Calculated properties

hexagonal antiperovskite Ba3SbN [P63/mmc] was studied in diffusion Monte Carlo on cohesion (with LDA's fixed nodes), where its cohesive energy by diffusion Monte Carlo equals 3.61 eV per atom.
CuO [Cccm] was studied in r2SCANh, where its net moment equals 0.00 μB per atom.
rhombohedral Zn3As2 (trizinc diarsenide) [R-3] was studied in DFT-HSE06, where its computed least direct gap equals 0.85 eV. When Zn3As2 (I41/acd) is measured, the band gap is 1.0 eV.
monoclinic Li2C2O4·10H2O [C2/m] was studied in r2SCAN+rVV10, where its energy of formation equals -1.17 eV per atom.
orthorhombic Sc3Si4Bi3 [Pmm2] was studied in r2SCAN+rVV10, where its volume equals 22.1 Å³ per atom.
Within DFT-r2SCAN, orthorhombic Zr4PtB6 [Cmmm] is found to have a volume of 11.8 Å³ per atom.
Within DFT-r2SCAN, cubic Ta15CrC16 [Im-3m] is found to have a volume of 11.0 Å³ per atom.
Within DFT-HSE06, orthorhombic Rb2MgHfO4 [Pnnm] is found to have a computed band gap of 5.04 eV.
Within DFT-PBEsol, the (11-22) surface of MnFeB [P63mc] (no spin) is found to have a surface energy of 3.53 J/m².
NiSe [P21/c] was studied in DFT-r2SCAN, where its energy of formation equals -0.32 eV per atom. When NiSe (phase not stated) is measured, the formation enthalpy is -74.893 kJ/mol.
hexagonal CaLaNi10 [P6/mmm] was studied in DFT-r2SCAN, where its computed band gap equals 0.00 eV.
cubic As2Te3 (diarsenic tritelluride) [Ia-3] was studied in r2SCAN+D4, where its shear modulus equals 15 GPa and its Young's modulus equals 36 GPa.